Calculated properties

* trigonal InGa4YN6 [P3m1, no. 156]: MACE-MPA-0 (machine-learned potential) (remark: without LO-TO splitting) highest zone-center phonon frequency 654 cm⁻¹
* trigonal Al2PAs [P3m1, no. 156], on the lattice of Ga2PAs: DFT (PBE) (remark: without LO-TO splitting) highest zone-center phonon frequency 401 cm⁻¹
* trigonal S [P3_121, no. 152]: DFT-LDA (remark: doubtful: it relaxed to a cell whose proportions differ from the given one's by over 8%; without LO-TO splitting) highest zone-center phonon frequency 438 cm⁻¹ [lab value: S (Fddd): highest zone-centre phonon = 476.8 cm⁻¹ (vibrational spectroscopy below 20 K)]
* hexagonal GaP [P6_3/mmc, no. 194]: rev-vdW-DF2 (remark: without LO-TO splitting) highest zone-center phonon frequency 437 cm⁻¹ [lab value: GaP (zinc blende, F-43m): highest zone-centre phonon = 367 cm⁻¹ (Raman spectroscopy)]
* 3C-SiC, -3% uniaxial strain along [110]: GFN1-xTB (tight binding) (remark: without LO-TO splitting) highest zone-center phonon frequency 715 cm⁻¹ [lab value: unstrained SiC (3C (zinc blende), F-43m): highest zone-centre phonon = 797.5 cm⁻¹ (292 K, FTIR reflectance)]
* hexagonal LiFeN [P6_3mc, no. 186], -0.75% uniaxial strain along [0001]: vdW-DF-C09 (remark: without LO-TO splitting) highest zone-center phonon frequency 730 cm⁻¹
* rhombohedral CuAlCr2Te6 [R3, no. 146]: MACE-MPA-0 (machine-learned potential) (remark: without LO-TO splitting) highest zone-center phonon frequency 203 cm⁻¹
* LaNaO2 [R-3m], on the lattice of LaCuO2: DFT (PBEsol) (remark: doubtful; without LO-TO splitting) highest zone-center phonon frequency 703 cm⁻¹
* Sb2SeTe2, sheet: PET-OMat-S (machine-learned potential) (remark: without LO-TO splitting) highest zone-center phonon frequency 175 cm⁻¹
* trigonal In3Ga2AlAs6 [P3m1, no. 156]: PET-OMat-S+D3(BJ) (machine-learned potential) (remark: without LO-TO splitting) highest zone-center phonon frequency 353 cm⁻¹
* cubic Li6MgCl8 [Fm-3m, no. 225]: PET-OMAD-S (machine-learned potential) (remark: without LO-TO splitting) highest zone-center phonon frequency 395 cm⁻¹
* SnGeSi4 [P3m1]: MACE-MPA-0 (machine-learned potential) (remark: without LO-TO splitting) highest zone-center phonon frequency 397 cm⁻¹